Computed values

Compound; Symmetry; Case; Method; Remark; Result; experiment
CuKSi2; P4/mmm; -; HSE; -; "lattice constant a 5.043 Å; lattice constant c 6.543 Å; density 1.585 g/cm³; mean distance to the nearest neighbour 2.520 Å; mean distance from Si to its nearest neighbour 2.064 Å"; -
3R-InAgO2; -; iron on the indium site (FeIn), 25% Fe doping; r²SCAN; -; "lattice constant a 3.229 Å; lattice constant c 18.86 Å; mean distance from the doped site to its 6 nearest neighbours 2.062 Å; change in volume per atom -4.202 %"; -
Sn4AuAg9; P1; intermediate pair; r²SCAN; -; "lattice constant a 7.272 Å; lattice constant b 9.279 Å; lattice constant c 9.313 Å; shortest distance between the two Au atoms 4.208 Å"; -
Ga3In3P2Sb4; Cm; -; r²SCAN; -; "lattice constant a 14.48 Å; lattice constant b 4.325 Å; lattice constant c 12.28 Å"; -
chalcopyrite-type ZnGeP2; -; -; r²SCAN; -; "lattice constant a 5.448 Å; lattice constant c 10.71 Å"; a = 5.46, c = 10.76 Å (chalcopyrite)
Al3Ga5P5As3; P1; -; r²SCAN; -; "lattice constant a 3.918 Å; lattice constant b 6.771 Å; lattice constant c 13.24 Å"; -
RhCa2N2; I4/mmm; -; r²SCAN; -; "lattice constant a 3.582 Å; lattice constant c 12.31 Å"; -
MoTaN; P4/nmm; cobalt on the molybdenum site (CoMo), 1 out of 8; r²SCAN; -; "lattice constant a 3.061 Å; lattice constant c 7.805 Å; mean distance from the doped site to its nearest neighbour 2.134 Å; change in volume per atom -1.163 %"; -
Ni2PdPtFe6; P4mm; -; r²SCAN; -; "lattice constant a 2.685 Å; lattice constant c 17.32 Å; density 10.03 g/cm³; mean distance to the nearest neighbour 2.531 Å; shortest distance between two atoms 2.452 Å"; -
beta-Ga2Se3; Cc; In substituting for Ga (site 2 of 2), 1 in 12; r²SCAN; -; "lattice constant a 6.756 Å; lattice constant b 11.89 Å; lattice constant c 6.715 Å; mean distance from the doped site to its 4 nearest neighbours 2.598 Å; change in volume per atom 1.685 %"; -
GaNiPd; P4/nmm; aluminum on the gallium site (AlGa), 1 out of 8; r²SCAN; -; "lattice constant a 3.528 Å; lattice constant c 6.428 Å; mean distance from the doped site to its 9 nearest neighbours 2.478 Å; change in volume per atom -0.179 %"; -
Al3GaP3As; Pm; -; r²SCAN; -; "lattice constant a 6.757 Å; lattice constant b 3.903 Å; lattice constant c 6.758 Å"; -
Zn3BeTe4; P3m1; chlorine on the tellurium site (ClTe) (site 3 of 4), 1 out of 16; r²SCAN; -; "lattice constant a 4.225 Å; lattice constant c 13.98 Å; mean distance from the doped site to its 4 nearest neighbours 2.607 Å; change in volume per atom -0.351 %"; -
L12 Ni3Ge; Pm-3m; -; r²SCAN; -; lattice constant a 3.534 Å; a = 3.574 Å (polycrystal, powder X-ray diffraction)
MnNi6Zn; P4/mmm; -; GGA-PBEsol; -; "lattice constant a 4.973 Å; lattice constant c 3.493 Å"; -
HgCd4SeTe4; Imm2; -; HSE; -; "lattice constant a 4.589 Å; lattice constant b 22.95 Å; lattice constant c 6.465 Å; density 6.045 g/cm³; mean distance to the nearest neighbour 2.771 Å; mean distance from Cd to its 4 nearest neighbours 2.814 Å"; -
Al2InSb3; Cc; -; HSE; -; "lattice constant a 7.697 Å; lattice constant b 13.34 Å; lattice constant c 7.696 Å; density 4.757 g/cm³; mean distance to the nearest neighbour 2.692 Å; β of the conventional cell 109.4 °"; -
CuAu-I-type NiMn; -; -; GGA-PBEsol; -; "lattice constant a 2.867 Å; lattice constant c 2.875 Å; density 7.987 g/cm³; mean distance to the nearest neighbour 2.485 Å; mean distance from Ni to its 12 nearest neighbours 2.612 Å"; a = 2.6, c = 3.55 Å (L1_0, small primitive tetragonal cell)
Zn6Mg6Ca; P6/mmm; lead on the magnesium site (PbMg) (15-fold site), 1 out of 18; r²SCAN; -; "lattice constant a 5.399 Å; lattice constant c 9.696 Å; mean distance from the doped site to its 15 nearest neighbours 3.237 Å; change in volume per atom 1.137 %"; -
Ir3Cr; Pm-3m; rhodium on the iridium site (RhIr), 1 out of 24; r²SCAN; -; "lattice constant a 3.805 Å; mean distance from the doped site to its 12 nearest neighbours 2.691 Å; change in volume per atom -0.074 %"; -
Hg3STe2; I-4m2; arsenic on the sulfur site (AsS), 1 out of 5; GGA-PBEsol; -; "lattice constant a 4.467 Å; lattice constant c 18.97 Å; mean distance from the doped site to its 4 nearest neighbours 2.590 Å; change in volume per atom 0.220 %"; -
SnPb6S7; Immm; -; r²SCAN; -; "lattice constant a 4.209 Å; lattice constant b 5.955 Å; lattice constant c 29.47 Å"; -
Co3Ni; Pm-3m; -; GGA-PBEsol; -; "lattice constant a 3.466 Å; density 9.390 g/cm³; mean distance to the nearest neighbour 2.451 Å; shortest distance between two atoms 2.451 Å"; -
Sn2Si5C6Ge; R3m; boron on the carbon site (BC) (site 6 of 6), 5.56% B doping; r²SCAN; -; "lattice constant a 3.320 Å; lattice constant c 58.56 Å; mean distance from the doped site to its 4 nearest neighbours 2.001 Å; change in volume per atom 1.340 %"; -
Mg6MnFeO8; P4/mmm; -; r²SCAN; doubtful: the run may have ended in a false, metastable or unconverged electronic or spin state; "lattice constant a 4.235 Å; lattice constant c 8.578 Å"; -
kesterite SnZnCu2S4; -; beryllium on the zinc site (BeZn), 1 out of 4; r²SCAN; -; "lattice constant a 5.386 Å; lattice constant c 10.73 Å; mean distance from the doped site to its 4 nearest neighbours 2.154 Å; change in volume per atom -1.859 %"; -
Na2AgTlF6; R3; In substituting for Tl, 1 in 4; r²SCAN; -; "lattice constant a 5.809 Å; lattice constant c 15.23 Å; mean distance from the doped site to its 6 nearest neighbours 2.091 Å; change in volume per atom -0.709 %"; -
SnO; P212121; N substituting for O (site 2 of 2), 1 in 16; GGA-PBEsol; -; "lattice constant a 5.014 Å; lattice constant b 5.132 Å; lattice constant c 11.96 Å; mean distance from the doped site to its 3 nearest neighbours 2.076 Å; change in volume per atom 1.002 %"; -
karrooite (Ti2MgO5); Cmcm; palladium on the titanium site (PdTi), 1 out of 12; HSE; -; "lattice constant a 3.736 Å; lattice constant b 9.705 Å; lattice constant c 9.982 Å; mean distance from the doped site to its 6 nearest neighbours 1.982 Å; change in volume per atom 0.362 %"; -
Ni6Pt7Co; C2/m; palladium on the platinum site (PdPt) (site 1 of 4), 1 out of 21; r²SCAN; -; "lattice constant a 8.153 Å; lattice constant b 3.829 Å; lattice constant c 12.02 Å; mean distance from the doped site to its 12 nearest neighbours 2.658 Å; change in volume per atom 0.040 %"; -
Mo7Nb; R-3m; zirconium on the niobium site (ZrNb), 1 out of 4; r²SCAN; -; "lattice constant a 8.969 Å; lattice constant c 11.00 Å; mean distance from the doped site to its 8 nearest neighbours 2.793 Å; change in volume per atom 0.527 %"; -
CoFeP4; P2/m; antimony on the phosphorus site (SbP) (next to 2 Co, 1 Fe and 1 P), 1 out of 16; r²SCAN; -; "lattice constant a 4.911 Å; lattice constant b 2.856 Å; lattice constant c 5.654 Å; mean distance from the doped site to its 4 nearest neighbours 2.447 Å; change in volume per atom 3.149 %"; -